formula	symmetry	system	theory	volume [Å³/atom]	experiment
rhombohedral lead manganite (PbMnO3)	R-3	-	r2SCAN	16	-
tetragonal Al4CuCoNa2Si2	I4/mmm	-	r2SCAN	17	-
hexagonal Hf2InGeTe2	P63/mmc	-	r²SCAN+rVV10	25	-
monoclinic AuBa2I3	P21/m	-	r²SCAN+rVV10	39	-
monoclinic TiMnN2	P2/c	-	r2SCAN	10	-
cubic GaNi3N	Pm-3m	-	r2SCAN	10	-
BaMgSn	P4/nmm	-	PBEsol	32	-
cubic nickel triphosphide (NiP3)	Im-3	-	r2SCAN	15	volume 14.92 Å³/atom (diffraction)
monoclinic silver(I) tellurite (Ag2TeO3)	P21/c	-	r2SCAN	15	volume 15.13 Å³/atom (diffraction)
Ti2NbSi6	P6222	-	r2SCAN	14	-
tetragonal Ca2Cs3Cl7	I4/mmm	-	r²SCAN+rVV10	33	-
tetragonal Zr5Se4	I4/m	-	r2SCAN	22	-
Ti4GaC2	Pmma	-	r2SCAN	15	-
tetragonal Be15Mg15Tl2S32	P-4	-	r²SCANh	19	-
hexagonal Th2LaCsO6	P63/mmc	-	HSE06	17	-
rhombohedral Pt2W2C	R-3m	-	r2SCAN	13	-
orthorhombic Cu2SiS3	Imm2	ISPIN = 1	r2SCAN	17	-
triclinic ReMo7Mg23AgN32	P1	-	r²SCANh	13	-
triclinic Al17CuBa7Se32	P1	-	r2SCAN	29	-
hcp hafnium metal	P63/mmc	-	r2SCAN	22	volume 22.35 Å³/atom (diffraction)
hexagonal AgPt	P-6m2	-	PBEsol	16	-
trigonal Mg3W4OHS8Cl5	P3	-	r2SCAN	20	-
trigonal Nb4Ga2In3Li3O8	P-3	-	r2SCAN	13	-
rhombohedral SnAlNaP2	R3m	-	r²SCAN+rVV10	23	-